Calculated properties

Compound, Space group, Case, Theory, Remark, Result, measured
rhombohedral In2BiS, No. 166, -, DFT (PBEsol), -, average volume per atom 25.8 Å³ per atom, -
tetragonal CuBS2, No. 122, +3% biaxial strain in the (110) plane, HSE03, -, calculated E_gap 2.72 eV, "CuBS2 (I-42d): optical gap = 3.61 eV (at an unstated temperature, by diffuse reflectance, on a powder)"
Cd2Hg2ZnSe5, Cm, "+1.5% biaxial strain in the (001) plane, other dimensions held", DFT (PBEsol), without LO-TO splitting, highest phonon wavenumber at q = 0 (without LO–TO splitting) 197 cm^-1, -
rhombohedral TaWMoC3, No. 146, -, DFT (PBEsol), -, min. optical phonon freq. at Γ (imag. as negative) 206.9 cm^-1; phonon-induced electrical resistivity parallel to the basal plane at 300 K 17.43 uOhm cm; e-ph resistivity at 300 K (I ∥ c) 22.07 uOhm cm; electron-phonon coupling parameter 0.428; electronic MFP λe (T = 300 K) 6.522 nm, -